Computed values

crystal  symmetry  case  experimental value  method  remark  result
rhombohedral ordered Ga$_{0.5}$Al$_{0.5}$Sb  No. 160  -  -  DFT (r2SCAN)  -  largest coupling of a longitudinal thickness vibration 0.3 %; largest longitudinal piezoelectric strain coefficient 2.5 pC/N; largest longitudinal piezoelectric stress coefficient 0.21 C/m²; largest transverse coefficient e31,f of a clamped film 0.18 C/m²; largest longitudinal piezoelectric voltage coefficient 19.8 mV m/N; largest harvesting figure e31,f²/ε 0.3 GPa
hexagonal TmScIn  No. 194  (10$\bar{1}$0) slab  -  DFT (r2SCAN)  -  surface energy 1.31 J/m²
ZnInGaO4  R3m  -  -  HSEsol  -  volume 11.4 Å³ per atom
triclinic Ba$_{8}$In$_{2}$Ga  No. 2  -  -  DFT-PBEsol  -  density 5.09 g/cm³; energy above competing phases 20 meV/atom; states at Fermi level 0.76 per eV per atom
tetragonal K$_{2}$ZnGeTe$_{4}$  No. 121  -  -  hybrid DFT (HSE06)  -  theoretical band gap 1.11 eV
Zr3Si2  P4/mbm  (111) surface  -  DFT (r2SCAN)  -  work function 4.05 eV
hexagonal Sc$_{5}$Pb$_{3}$  No. 193  (11$\bar{2}$2) slab  -  DFT (r2SCAN)  -  surface energy 1.08 J/m²
tetragonal Mg$_{30}$NbVO$_{32}$  No. 123  -  -  r2SCAN+U  -  volume 9.4 Å³ per atom
triclinic BiZn$_{2}$VO$_{6}$  No. 2  -  band gap 2.4 eV (powder, diffuse reflectance)  DD-RSH-CAM with spin-orbit coupling  -  theoretical band gap 5.09 eV
triclinic Zr$_{7}$O$_{11}$N$_{2}$  No. 1  -  -  DFT (r2SCAN)  -  shear modulus 95 GPa; Young's modulus 246 GPa
monoclinic TlDyCl$_{4}$  No. 15  -  -  hybrid DFT (HSE06)  4f levels left out  theoretical band gap 5.59 eV
tetragonal ordered Hf$_{0.2}$Zr$_{0.8}$N  No. 87  -  -  the bands' velocities (r2SCAN, with PBEsol's spin-orbit correction)  -  plasma energy in r2SCAN, with any correction for spin-orbit coupling 7.90 eV